RPBE predicts that ZrO2 (zirconium dioxide) (space group P42/nmc) has a cell volume per atom of 11.9 Å3/atom. Experimentally, ZrO2 (P42/nmc) has a volume of 11.16 Å³/atom (diffraction).
LDA predicts that Hf3InN4 (space group Pm-3m) has a density of states within about 0.2 eV of the Fermi energy of 0.281 states/eV per atom.
PBE gives KLaSn2O6 (space group Fm-3m) a m_e* of 0.19 m_e.
SevenNet-l3i5+D3(BJ) (machine-learned potential) predicts that Mo4S4SeTe3 (space group Cm) (-0.8% biaxial strain in the (100) plane) has a total energy per atom referenced to zero strain of 1.484 meV atom⁻¹ and an average in-plane stress (σ_xx + σ_yy)/2 (tensile > 0) of -1.490 GPa.
HSE06@PBE gives Ruddlesden–Popper Li2SrNb2O7 (space group Cmcm) (+1.5% biaxial strain in the (001) plane) a calculated lowest direct bandgap of 3.685 eV.
r²SCAN gives Fe5Pt2Ni3 (space group P2/m) (at 4 GPa) a net magnetic moment μ of 1.72 μB per atom.
PBE predicts that trirutile nickel tantalate (spins ferromagnetic) (remark: doubtful: it includes the strain energy of another functional's geometry) has an E_form of -2.32 eV/atom.
LDA gives Mn2ZnTe3 (space group P-3m1) (-1% uniaxial strain along [0001]) a calculated band gap of 0.00 eV.